Simulation summary

Formula, Space group, System, lab value, Method, Remark, Result
chalcopyrite ZnGeAs2, -, single point on the r2SCAN geometry, "band gap = 1.15 eV (chalcopyrite, 300 K)", PBE0, -, calculated minimum direct energy gap 1.61 eV
β-MgMoO4, C2/m, -, "volume = 13.23 Å³/atom (293 K, diffraction)", DFT-PBE, -, atomic volume 13.9 Å³ per atom
BaGa2Ge2O8, P21/c, -, volume = 15.61 Å³/atom (diffraction), r2SCAN+D3, -, atomic volume 15.6 Å³ per atom
hambergite (Be2(BO3)(OH)), -, -, "refractive index = 1.59 (hambergite, at 589 nm, mean refractive index), size of the birefringence = 0.072 (hambergite, single crystal, at 589 nm, natural mineral)", PBE0, "of the electrons alone, at long wavelengths", optical index n 1.57; refractive index anisotropy (Δn) 0.0727
delta-NaAsSe2, -, -, volume = 26.13 Å³/atom (diffraction), DFT-PBEsol, -, atomic volume 25.6 Å³ per atom
BaLa2In2S7, Pbam, -, -, DFT-HSE06, -, formation energy per atom -1.74 eV/atom
hcp Dy, P63/mmc, -, "shear modulus = 25.4 GPa (hcp), Young's modulus = 61.4 GPa (α (hcp), 300 K), Poisson's ratio = 0.243 (hcp), C11 = 74 GPa (hexagonal, single crystal, 298 K), C12 = 25.3 GPa (single crystal, 300 K), C13 = 22.33 GPa (α, hcp, single crystal, 298 K, adiabatic)", DFT-r2SCAN, -, aggregate shear modulus 29.4 GPa; aggregate Young's modulus 71.5 GPa; aggregate Poisson's ratio 0.218; stiffness matrix element C11 84.6 GPa; stiffness matrix element C12 28.8 GPa; stiffness matrix element C13 17.0 GPa
HgF, I4/mmm, -, volume = 18.25 Å³/atom (diffraction), r2SCAN-L, -, atomic volume 18.9 Å³ per atom
L21 Fe2MnSi, -, -, saturation moment per atom = 0.575 μB (saturation magnetization), HSE06+D3, in its own antiferromagnetic order, net magnetic moment μ 0.00 μ_B/atom
Ba2GdNbO6, I4/m, -, volume = 15.33 Å³/atom (diffraction), r2SCANh, -, atomic volume 15.3 Å³ per atom
Li2In2SiS6, Cc, -, "volume = 21.87 Å³/atom (296 K, diffraction)", DFT-PBE, -, atomic volume 22.9 Å³ per atom
kyawthuite (BiSbO4), C2/c, -, "volume = 12.86 Å³/atom (293 K, diffraction)", rev-vdW-DF2, -, atomic volume 13.3 Å³ per atom
NaCl-type YSb, -, -, -, BLYP, -, aggregate shear modulus 34.8 GPa; aggregate Young's modulus 86.1 GPa; aggregate Poisson's ratio 0.238; stiffness matrix element C11 125 GPa; stiffness matrix element C12 19.7 GPa; stiffness matrix element C13 19.7 GPa
B20 CoSi, P213, -, "a = 4.447 Å (FeSi type (B20), X-ray diffraction)", r2SCAN+rVV10, -, cell parameter a 4.375 Å
LiF, Fm-3m, -, "static permittivity = 9.04 (at lowest measured infrared frequency, infrared optical spectra)", revPBE, -, εs 13.2
gray As, -, -, "Young's modulus = 75.8 GPa, C11 = 130.2 GPa (single crystal, ultrasonic pulse echo), C12 = 19.7 GPa (α-As), C13 = 62.3 GPa (α-As)", HSE06+D3, -, aggregate shear modulus 52.8 GPa; aggregate Young's modulus 124 GPa; aggregate Poisson's ratio 0.177; stiffness matrix element C11 176 GPa; stiffness matrix element C12 44.8 GPa; stiffness matrix element C13 32.4 GPa
α-WB, I41/amd, -, "formation enthalpy = -66.1 kJ/mol, or -0.343 eV/atom (tetragonal, 298 K)", LAK, -, formation energy per atom -0.32 eV/atom
rock-salt YS, Fm-3m, -, C44 = 30 GPa, revPBE+D3, -, stiffness matrix element C33 272 GPa; stiffness matrix element C44 22.1 GPa; stiffness matrix element C66 22.1 GPa
BaIn2O4, P21/c, -, -, optB86b-vdW, -, cell parameter a 10.436 Å; b lattice parameter 5.868 Å; length of lattice vector c 14.502 Å; β 109.85 °
BaEr2ZnO5, Pnma, -, "static permittivity = 16.3 (ceramic, at 9.9 GHz)", B3LYP, -, εs 20.8
karelianite (V2O3), -, -, volume = 9.86 Å³/atom (diffraction), RPBE, -, atomic volume 10.2 Å³ per atom
Cd4P2I3, Pbca, -, "a = 12.654, b = 12.89, c = 12.725 Å (diffraction, on the paper's own axes)", OFR2, -, cell parameter a 12.553 Å; b lattice parameter 12.944 Å; length of lattice vector c 12.653 Å
AlB2-type MnB2, -, -, "formation enthalpy = -63.3 kJ/mol, or -0.2187 eV/atom (298 K, solution calorimetry)", DFT-PBE, -, formation energy per atom -0.30 eV/atom
chalcopyrite MgSiP2, I-42d, single point on the r2SCAN geometry, "band gap = 2.34 eV (chalcopyrite, UV-vis-NIR transmittance)", DD-r2SCANH, -, calculated energy band gap 2.24 eV
L12 FePt3, Pm-3m, -, a = 3.86 Å (L1_2 cubic), DFT-PBE, -, cell parameter a 3.905 Å
rock-salt SmTe, Fm-3m, 4f electrons in the valence, -, DFT-HSE06, -, stiffness matrix element C33 84.7 GPa; stiffness matrix element C44 16.0 GPa; stiffness matrix element C66 16.0 GPa
wolframite InTaO4, P2/c, on the r2SCAN structure, -, CAM-B3LYP, -, calculated minimum direct energy gap 8.65 eV
monoclinic Bi3FeMo2O12, -, -, -, "r2SCAN+U, corrected for spin-orbit coupling", -, formation energy per atom -1.66 eV/atom
chalcopyrite AgInTe2, -, -, "formation enthalpy = -115.1 kJ/mol, or -0.2982 eV/atom (powder, 298 K, solid-state EMF at 420-489 K)", AM05, -, formation energy per atom -0.25 eV/atom
Sr2CaWO6, P21/c, -, "a = 5.77, b = 5.854 Å (powder X-ray diffraction, on the paper's own axes)", B3LYP, -, cell parameter a 5.799 Å; b lattice parameter 5.932 Å; length of lattice vector c 10.100 Å; β 125.17 °
Cs2W3O9(TeO3), P63, -, -, revTPSS, -, calculated minimum direct energy gap 2.93 eV
pyrochlore Y2Ti2O7, Fd-3m, -, -, r2SCAN+D4, the highest of several, zone-center LO phonon frequency 737 cm^-1